Crystal  Space group  System  lab value  Theory  Remark  Result
B2 Ir2 Sr1  Fddd  -  -  HSEsol  -  DOS near E$_{F}$ (about ±0.2 eV) 0.105 states/eV per atom
B4 Co1 Cu1 Fe2  Imm2  -1.6% uniaxial strain along [100]  -  DFT-PBEsol  -  DOS near E$_{F}$ (about ±0.2 eV) 0.529 states/eV per atom; spin polarisation near the Fermi level -39.11 %; largest local spin magnetic moment μ$_{spin}$ 0.845 Bohr magnetons; total energy per atom referenced to zero strain 1.721 meV/atom; tension-positive uniaxial stress -4.120 GPa
Cs3InF6  I4/mmm  -  -  HLE17  -  threshold energy for strong absorption (10 per micrometer) 7.462 eV; reflectivity at 589 nm 3.084 %; refractive index at a wavelength of 589 nm 1.426; Im(ñ) at 589 nm 0.000; refractive index at a wavelength of 193 nm 1.557; Im(ñ) at 193 nm 0.000
C$_{4}$H$_{7}$BrINTe$_{2}$  Cc  at 3 GPa  -  hybrid DFT (HSE06)  -  longest center-to-vertex distance in the I coordination polyhedron 3.135 Å; volumetric strain -23.25 %
VCdI4  C2/m  -  -  DFT (LDA)  -  net spin moment 0.50 μB/atom
Co4Ni3Ir  P2/m  -  -  vdW-DF2  -  DOS near E$_{F}$ (about ±0.2 eV) 1.134 states/eV per atom; spin polarisation near the Fermi level -55.78 %; largest local spin magnetic moment μ$_{spin}$ 1.740 Bohr magnetons
Ge1 Hf1 O3  R3m  -  -  QSGW  -  theoretical smallest direct gap 6.049 eV
Ta1 V6  I4/mmm  -  -  DFT (r2SCAN)  -  bulk modulus B$_{0}$ 193 GPa
ordered Zr$_{0.5}$Ti$_{0.5}$Si  Pmm2  -  -  DFT (LDA)  doubtful: it includes the strain energy of another functional's geometry  ΔE$_{f}$ -0.59 eV/atom
Ti6O  P-31m  -1.2% biaxial strain in the (11-20) plane  unstrained Ti6O (P-31m): volume = 15.43 Å³/atom (diffraction)  GFN1-xTB (tight binding)  -  volume 15.6 Å^3/atom
In1 Lu1 Sn2  P4/nmm  -  -  DFT (r2SCAN)  -  DOS near E$_{F}$ (about ±0.2 eV) 0.394 states/eV per atom
B4 Ta3 V1  Pmm2  -  -  MACE-MPA-0 (machine-learned potential)  -  ΔE$_{f}$ -0.81 eV/atom
Ca4 Cl1 P1 Se2  I4/mmm  -  -  hybrid DFT (HSE06)  -  ΔE$_{f}$ -2.00 eV/atom
Ba3 Bi4 In2  C2/m  -  -  DFT-PBEsol  -  theoretical bandgap 0.00 eV
ordered Zr$_{0.75}$Ti$_{0.25}$Se$_{2}$  Cmmm  -1.5% uniaxial strain along [010]  -  SOGGA  -  volume 24.4 Å^3/atom
SiO2  Fd-3m  -  formation enthalpy = -216.1 kcal/mol (β-cristobalite, 298 K)  DFT (r2SCAN)  -  ΔE$_{f}$ -3.04 eV/atom
kotulskite (PdTe)  -  +3.38% shear strain between [0001] and [1-100]  unstrained PdTe (NiAs type, P63/mmc): band gap = 0 eV (a metal, no gap)  hybrid DFT (HSE06)  -  theoretical bandgap 0.00 eV
Hf2 N1 O1 Zr6  Fm$\bar{3}$m  -  -  rSCAN  -  theoretical bandgap 0.00 eV
Mg6 Se1 Te5  C2/m  +3.6% shear strain between [001] and [010]  -  revTPSS  -  CBM effective mass 0.24 m₀
Ag2 Cd1 S1 Se3 Sn1  Cm  -  -  DFT (r2SCAN)  -  volume 27.1 Å^3/atom
F6 Ra1 V1  R$\bar{3}$m  -  -  hybrid DFT (HSE06)  -  largest local spin magnetic moment μ$_{spin}$ 0.955 Bohr magnetons
Al5 As2 B1 N1 P3  Pm  +2% biaxial strain in the (100) plane, other dimensions held  -  DFT-PBEsol  -  total energy per atom referenced to zero strain 9.319 meV/atom; average of the two in-plane principal stresses (tension taken as positive) 4.101 GPa
BaPb2Ag3O6  C2/m  -  -  DFT-PBEsol  -  DOS near E$_{F}$ (about ±0.4 eV) 0.305 states/eV per atom; isotropic shear modulus μ (Hill approximation) 32.42 GPa; VRH Young's modulus 85.57 GPa; polycrystalline Poisson's ratio ν (Hill average) 0.320; polycrystalline P-wave velocity 3.785 km s⁻¹; v$_{t}$ (polycrystal) 1.949 km s⁻¹
Br1 F6 Li1  R$\bar{3}$m  -  -  DFT-PBEsol  -  density 2.751 g cm⁻³; avg. NN distance r$_{NN}$ 2.018 Å; a-axis length 5.312 Å